GeSeS in Cc, no. 9 by GGA-PBE → volume 31.7 Å³ per atom
Cd<sub>4</sub>PbS<sub>5</sub> in C2/m, no. 12 by r2SCAN meta-GGA → volume 21.4 Å³ per atom
Ti2GaAl in Pmmm by PET-MAD-S 1.6 (machine-learned potential) → volume 15.8 Å³ per atom
SnSi3 in Fmm2 by PET-OMAD-S (machine-learned potential) → volume 24.5 Å³ per atom
ZrHfC2 in P4/mmm by GGA-PBEsol → volume 12.5 Å³ per atom
GaAgBr<sub>4</sub> in C2/m, no. 12 by PET-OMat-S+D3(BJ) (machine-learned potential) → volume 26.9 Å³ per atom
TaNb3O8 in Cmmm by r2SCAN meta-GGA → volume 11.8 Å³ per atom
IrPtGeSi in Pmn21 by r2SCAN meta-GGA → volume 15.3 Å³ per atom
β-Ga2Se3 in Cc by GGA-PBE → volume 26.2 Å³ per atom [experimental value: volume 24.56 Å³/atom (diffraction)]
BAl<sub>2</sub>N<sub>3</sub> in Cm, no. 8 by MACE-MPA-0 (machine-learned potential) → volume 8.9 Å³ per atom
Zn<sub>2</sub>EuPAs in P3m1, no. 156 by GGA-PBEsol → volume 19.8 Å³ per atom
ordered In<sub>0.8</sub>Al<sub>0.2</sub>Sb in Cm, no. 8 by GGA-PBE → volume 35.3 Å³ per atom